Calculated properties

Co1 Si1 Zr1 (No. 62), +2.4% biaxial strain in (010), no Poisson relaxation by SevenNet-0 (machine-learned potential) -> energy relative to the unstrained cell 18.45 meV/atom, mean in-plane stress, positive in tension 7.835 GPa
Bi4 Co1 P4 Rh3 (No. 1), (100) plane strained biaxially by -3% by PBEsol -> volume 18.0 Å³ per atom
C₆H₆O₄ (No. 4), under 1 GPa pressure by rVV10 (remark: doubtful) -> hole mass (harmonic mean over directions) 3.068 m_e
Bi2 Hg1 Sn1 (No. 225), under 3 GPa pressure by PBEsol -> volume 26.4 Å³ per atom
Ti2Nb3Ru5 (P4/mmm), at 5 GPa by HSE06 -> computed band gap 0.00 eV
Ag1 Co3 Ir2 (No. 156) by OFR2 -> magnetic moment 1.05 μB per atom
As1 In2 Sb1 (No. 31) by HSE12s (remark: doubtful: it includes the strain energy of another functional's geometry) -> energy relative to the Pmc21 order 5.331 meV/atom
Ag1 Ga1 S3 Zn1 (No. 8), (001) plane strained biaxially by -2% by r2SCAN -> electron effective mass 0.19 electron masses
Cd7SSe5Te (R3m) by PBEsol -> density of states within about 0.4 eV of the Fermi level 0.213 states/eV per atom
MgAl2O4 spinel (Fd-3m), -1.5% biaxial strain in the (110) plane by rigid-ion Morse (force field) -> volume 9.2 Å³ per atom; vs experiment: unstrained MgAl2O4 (Fd-3m): volume 9.87 Å³/atom (diffraction)
Fe1 Ge1 Ru1 Ti1 (No. 216) by PBE0 -> computed band gap 2.02 eV
O6 Pd3 Zn1 (No. 65), uniaxial ε_[010] = -1.5%, ε_⊥ = 0 by r2SCAN -> median energy of the optical transitions 2.767 eV, energy relative to the unstrained cell 3.005 meV/atom, uniaxial stress, positive in tension -5.501 GPa
praseodymium gallate (No. 221) by MACE-MPA-0 (machine-learned potential) -> volume 11.8 Å³ per atom
Co3 Cu5 Pt4 (No. 156), uniaxial ε_[11-20] = +1.5%, ε_⊥ = 0 by PET-OMat-S (machine-learned potential) -> energy relative to the unstrained cell 2.742 meV/atom, uniaxial stress, positive in tension 4.318 GPa
Fe2Pd3Ni3 (Pmmm), -3% biaxial strain in the (001) plane by EAM (force field) -> volume 12.5 Å³ per atom
Mg2 Se3 Te2 Zn3 (No. 160), under 1 GPa pressure by SOGGA -> electron effective mass 0.10 electron masses
Pd1 Ta3 (No. 65) by PET-OMat-S (machine-learned potential) -> formation energy -0.18 eV per atom
CaLa3Rh2Si2 (P1) by PBEsol -> volume 23.9 Å³ per atom
Cd3 S5 Se2 Zn4 (No. 160) by MACE-MPA-0 (machine-learned potential) -> volume 23.6 Å³ per atom
Ag2 Au1 Cd1 Sc4 (No. 166) by LDA (remark: doubtful: it includes the strain energy of another functional's geometry) -> formation energy -0.44 eV per atom
Cl3 I1 In2 Na1 Tl1 (No. 6) by PBEsol -> transverse speed of sound in a polycrystal 1.244 km/s, elastic Debye temperature 134.1 K
C40 chromium disilicide (No. 180) by PBEsol (remark: without LO-TO splitting) -> highest zone-center phonon 483 cm⁻¹; vs experiment: highest zone-centre phonon 456 cm⁻¹ (single crystal, 295 K, circularly polarised Raman)
SrRu2Se6 (P-31m) by SOGGA11 -> bulk modulus 77 GPa
Hg1 K2 Si1 Te4 (No. 121), under uniaxial strain of +0.75% in the [001] direction by MVS -> electron effective mass 0.38 electron masses
Al1 Co1 Pt1 (No. 62) by MACE-MPA-0 (machine-learned potential) -> lowest optical phonon at the zone centre (negative if imaginary) 51.76 cm⁻¹
Cu3 Ru1 Ti5 (No. 119) by r2SCAN -> volume 16.8 Å³ per atom
Al2 Ge1 O6 Zn1 (No. 146) by PBEsol -> formation energy -2.40 eV per atom
Ba2 Cu3 O5 (No. 65) by PBEsol -> computed band gap 0.00 eV
CdAl2O4 (P-42m), on the lattice of CdGa2O4 by optB88-vdW -> computed smallest direct gap 2.112 eV
Co3 Mo1 Ru6 (No. 156), +3% biaxial strain in (10-10), no Poisson relaxation by HSE06 -> computed band gap 0.00 eV
In6TaVO8 (Pmm2) by r2SCAN -> volume 19.2 Å³ per atom
Ag2 Cu1 Fe1 O8 P2 (No. 81) by revPBE0 (remark: doubtful: it relaxed to a cell whose proportions differ from the given one's by over 8%) -> magnetic moment 0.36 μB per atom